Computed values

Crystal	Space group	Case	Functional	Remark	Calculated E_g (direct) [eV]	experiment
rock-salt calcium oxide	-	(001) in-plane biaxial strain of +3%, no out-of-plane cell relaxation	GW (G₀W₀@PBEsol)	-	5.690	unstrained CaO (Fm-3m): smallest direct gap = 7.08 eV (assigned to Γ though others put the least direct gap at X, at an unstated temperature)
Ge4SSe3	Pm	-	GW (G₀W₀@PBEsol)	-	1.469	-
GaSc5N6	P3m1	keeping the In5GaN6 lattice	DFT-PBEsol	-	2.163	-
rutile germanium dioxide	P4_2/mnm	-	HSE06@PBE	-	2.958	band gap = 4.68 eV (rutile, 10 K, optical absorption)
tetragonal hafnium oxide	-	-	DFT-PBE	-	4.871	HfO2 (phase not stated): smallest direct gap = 5.9 eV
Sb2S3	Pnma	-	HSE06@PBE	-	1.710	smallest direct gap = 1.72 eV (single crystal, optical absorption)
Al3Ga2As5	I-4m2	-	DFT-HSE06	-	1.815	-
ZrHfCa2S6	R3	pressure: 2 GPa	RPBE	-	1.636	-
ZnS	P3m1	-	HSE06@PBE	-	3.325	ZnS (sphalerite, F-43m): band gap = 3.6 eV
ZrHf2Se6	P-3m1	-3% equibiaxial strain in (0001)	DFT-HSE06	doubtful: the step to a band edge, which was taken from another method's bands, may not hold here	1.512	-
Al2Mg3N4	C2/c	+3% strain applied along the [001] axis	PBE0	-	4.463	-
ZrSe2 (zirconium diselenide)	-	isolated sheet	DFT-PBEsol	-	1.059	-